Formula	Space group	System	Functional	Remark	Result	experimental value
LaSH	P-6m2	at 9 GPa	r2SCAN meta-GGA	-	conduction-band effective mass 0.38 mₑ	-
Al4In2N3As3	P3m1	-	PET-OMat-S (machine-learned potential)	-	incompressibility 83 GPa	-
V2TaC2	R-3m	-	PBEsol+DMFT	-	largest lasting magnetic moment of any d shell in the paramagnetic regime 0.177 μB; maximum instantaneous local moment of a d shell 1.779 μB; mass enhancement m*/m 1.213	-
Fe4Co8In3Ga	Pm-3m	-	r2SCAN meta-GGA	-	total magnetic moment per atom 1.4 μ_B/atom	-
VBr3	C2/m	spins alternating (001) planes	HSE06+D3(BJ)	-	total magnetic moment per atom 0.0 μ_B/atom	-
SrGeF6	Fm-3m	-	HSE06 hybrid DFT	-	incompressibility 53 GPa	-
TiW4Nb2Ta	R-3m	-	r2SCAN meta-GGA	-	electronic DOS in a window of about ±0.2 eV centered on the Fermi energy 0.852 states/eV per atom; shear modulus (VRH average) 73.41 GPa; Young's modulus E in the Hill approximation 199.3 GPa; elastic constant C11 326.5 GPa; elastic constant C12 192.6 GPa; elastic constant C13 186.8 GPa	-
ZrHf3O8	I-42m	+2% biaxial strain in the (001) plane	r2SCAN meta-GGA	-	average high-frequency dielectric constant 4.840; n∞ (orientational average) 2.200; refractive index difference ne − no -0.156	-
AlGaIn2Sb2As2	Cm	+0.8% uniaxial strain along [001]	r2SCAN meta-GGA	-	mean atomic volume 29 A^3/atom	-
In2Si2O7	P2_1/c	on the lattice of Y2Si2O7	HSE06 hybrid DFT	-	theoretical bandgap 3.9 eV	-
Sn2NbS6	R-3	-	r2SCAN meta-GGA	-	electronic DOS in a window of about ±0.2 eV centered on the Fermi energy 0.254 states/eV per atom	-
Sn2Si4GeC	Pm	at 3 GPa	r2SCAN meta-GGA	-	longest Si–X distance (X = first-shell neighbor) 2.601 Å; (V − V0)/V0 -3.307 %	-
TlPd2La2	P4/mbm	-	r2SCAN meta-GGA	-	heat of formation -0.9 eV/atom	-
BiSeBr	P63mc	-	r²SCAN+D3(BJ)	-	mean atomic volume 32 A^3/atom	-
TiZnF6	Fm-3m	-	HSE06 hybrid DFT	-	heat of formation -3.2 eV/atom	-
Al2InNSb2	Cm	-	PET-OMat-S (machine-learned potential)	-	incompressibility 41 GPa	-
PbS	Cmcm	-	DFT-LDA	-	mean atomic volume 24 A^3/atom	PbS (Fm-3m): volume = 26.15 Å³/atom (diffraction)
Hg2BeTe2Se	Cm	-	DFT (PBEsol)	-	heat of formation -0.2 eV/atom	-
Fe3V	I4/mmm	-	DFT (PBEsol)	doubtful	total magnetic moment per atom 1.3 μ_B/atom	-
CdCa3	Cmcm	on the lattice of Ca3Zn	r2SCAN meta-GGA	-	average nearest-neighbour interatomic distance 3.212 Å; mean Cd-site bond distance (CN = 8) 3.261 Å	-
MoVZrN3	I4mm	-	DFT (PBEsol)	-	heat of formation -1.1 eV/atom	-
Zn3CdSe4	I-42m	-	PET-OMat-S (machine-learned potential)	-	shear modulus (VRH average) 24.24 GPa; Young's modulus E in the Hill approximation 63.03 GPa; elastic constant C11 73.13 GPa; elastic constant C12 42.69 GPa; elastic constant C13 42.09 GPa; elastic constant C33 72.36 GPa	-
Ni4Co	I4/mmm	-	DFT (PBEsol)	-	density ρ 9.418 g cm⁻³; average nearest-neighbour interatomic distance 2.437 Å; unit-cell edge length a 2.437 Å; cell parameter along the c axis 17.44 Å; mean Co-site bond distance (CN = 12) 2.442 Å	-
BaGe3Te4	Pm	+0.75% biaxial strain in the (100) plane	DFT-LDA	-	conduction-band effective mass 0.30 mₑ	-
TbTe	Fm-3m	+2% biaxial strain in the (110) plane, other dimensions held	DFT (PBEsol)	-	average in-plane stress (tensile positive) 2.262 GPa	-
HfZrO2Se2	Pmm2	at 10 GPa	DFT-LDA	doubtful	average high-frequency dielectric constant 11.64; n∞ (orientational average) 3.412	-
IrHfSr2O6	C2/m	-	MACE-MPA-0 (machine-learned potential)	-	mean atomic volume 13 A^3/atom	-
AgAlO2	Pna21	+1% biaxial strain in the (001) plane	DFT (PBEsol)	-	median optical transition energy 7.202 eV; strain-induced change in total energy 0.931 meV atom⁻¹; average in-plane stress (tensile positive) 1.323 GPa	-
Na4Cu2I5Cl	C2/m	-	r2SCAN meta-GGA	-	heat of formation -1.1 eV/atom	-
C5H10N2O7P2	P-1	at 4 GPa	r²SCAN0	-	theoretical smallest direct gap 7.212 eV	-
GaNiAuTi	F-43m	on the lattice of TiPdNiGa	r2SCAN meta-GGA	-	average nearest-neighbour interatomic distance 2.617 Å; mean Au-site bond distance (CN = 8) 2.617 Å	-
MgLaNi2Ga2	P-3m1	-	r2SCAN meta-GGA	-	heat of formation -0.5 eV/atom	-